Computed values

Measurements on Hf3Nb2Ga3 (P63/mcm) find a volume of 18.30 Å³/atom (diffraction). Within r²SCAN, hexagonal Hf<sub>3</sub>Nb<sub>2</sub>Ga<sub>3</sub> (P6<sub>3</sub>/mcm, hexagonal) is found to have an average volume per atom of 18 Å^3/atom. Within r²SCAN, tetragonal AgMg<sub>2</sub>AlTe<sub>4</sub> (I-42m, tetragonal) is found to have an average volume per atom of 32 Å^3/atom. monoclinic Ca<sub>3</sub>NbV<sub>12</sub>O<sub>32</sub> (C2/m, monoclinic) was studied in r2SCAN+U, where its average volume per atom equals 13 Å^3/atom. orthorhombic NaIrB (Fmmm, orthorhombic) was studied in r²SCAN, where its average volume per atom equals 15 Å^3/atom. tetragonal ordered Mg<sub>0.2</sub>Hg<sub>0.8</sub>Te (I-4, tetragonal) was studied in r²SCAN, where its average volume per atom equals 35 Å^3/atom. As measured, Ca4Al6O13 (I-43m) has a volume of 15.12 Å³/atom (diffraction). Within HSE06, Ca4Al6O13 (I-43m) is found to have an average volume per atom of 15 Å^3/atom. Mg3CdS4 (P-43m) was studied in r2SCAN+rVV10, where its average volume per atom equals 23 Å^3/atom. Within HSE06+D3, cubic ordered ZnTe<sub>0.25</sub>S<sub>0.75</sub> (P-43m, cubic) is found to have an average volume per atom of 21 Å^3/atom. cubic Zr<sub>3</sub>TlC (Pm-3m, cubic) was studied in r²SCAN, where its average volume per atom equals 19 Å^3/atom. monoclinic Cu<sub>2</sub>CdSiSe<sub>3</sub>S (Cm, monoclinic) was studied in HSE06+D3, where its average volume per atom equals 21 Å^3/atom. Within r²SCAN, orthorhombic HfZnAl (Cmmm, orthorhombic) is found to have an average volume per atom of 17 Å^3/atom. Within r2SCANh, monoclinic Cu<sub>16</sub>Zn<sub>8</sub>Sn<sub>7</sub>SiS<sub>32</sub> (Cm, monoclinic) is found to have an average volume per atom of 20 Å^3/atom.